Computed values

HSE predicts that In₅AlAs₂P₄ in P1 (+0.5% (010) biaxial strain) has a lattice parameter along the a axis of 7.231 Å, a lattice parameter b of 7.197 Å, a lattice parameter c of 8.034 Å, a theoretical density of 4.709 g/cc, a mean distance to the closest neighbouring atom of 2.493 Å and a smallest first-neighbour distance of arsenic of 2.472 Å.
GGA-PBEsol gives orthorhombic perovskite strontium molybdenum trioxide in Imma ([001] axis strained uniaxially by +1.5%) a lattice parameter along the a axis of 5.541 Å, a lattice parameter b of 7.878 Å, a lattice parameter c of 5.672 Å, a theoretical density of 6.212 g/cc, a mean distance to the closest neighbouring atom of 2.128 Å and a smallest first-neighbour distance of molybdenum of 1.972 Å. In the lab, unstrained SrMoO3 (perovskite, Pm-3m) shows a density of 6.12 g/cm³ (from unit-cell volume).
r²SCAN gives CsMg₃CdAs₃ in Pmm2 a lattice parameter along the a axis of 4.470 Å, a lattice parameter b of 4.491 Å, a lattice parameter c of 10.85 Å, a theoretical density of 4.138 g/cc and a mean distance to the closest neighbouring atom of 2.810 Å.
r²SCAN gives U₂Mo in I4/mmm a lattice parameter along the a axis of 3.408 Å, a lattice parameter c of 9.654 Å, a theoretical density of 16.94 g/cc and a mean distance to the closest neighbouring atom of 2.832 Å. Experiment gives it a = 3.427, c = 9.834 Å (diffraction).
r²SCAN gives Ru3Rh2Co7 in P3m1 a lattice parameter along the a axis of 2.620 Å, a lattice parameter c of 24.66 Å, a theoretical density of 10.44 g/cc and a mean distance to the closest neighbouring atom of 2.522 Å.
HSE gives tetragonal silver indium disulfide ([110] axis strained uniaxially by -1%) a lattice parameter along the a axis of 5.880 Å, a lattice parameter c of 11.44 Å, a theoretical density of 4.818 g/cc, a mean distance to the closest neighbouring atom of 2.498 Å, a smallest first-neighbour distance of sulfur of 2.474 Å and a longest S–neighbour distance in the first coordination sphere of 2.575 Å. In experiments on unstrained AgInS2 (chalcopyrite, I-42d), the density is 5 g/cm³ (low-temperature form). In experiments on unstrained AgInS2 (chalcopyrite, L.T., I-42d), a = 5.828, c = 11.19 Å (298 K).
GGA-PBEsol predicts that NdNiAl2 in Cmcm (-2% uniaxial strain along [001]) has a lattice parameter along the a axis of 4.078 Å, a lattice parameter b of 10.52 Å, a lattice parameter c of 6.773 Å, a theoretical density of 5.875 g/cc, a mean distance to the closest neighbouring atom of 2.503 Å and a smallest first-neighbour distance of aluminum of 2.412 Å.
r²SCAN predicts that Mg4HgS5 in R-3m has a lattice parameter along the a axis of 3.723 Å, a lattice parameter c of 45.80 Å, a theoretical density of 4.151 g/cc and a mean distance to the closest neighbouring atom of 2.621 Å.